{"compound": "KNbF6", "space_group": "Cmcm", "method": "DFT-PBE", "volume per atom [Å³ per atom]": 28, "lab value": "KNbF6 (P-4c2): volume = 16.85 Å³/atom (diffraction)"}
{"compound": "Ti8InPb", "space_group": "P4/m", "method": "DFT-r2SCAN", "volume per atom [Å³ per atom]": 18}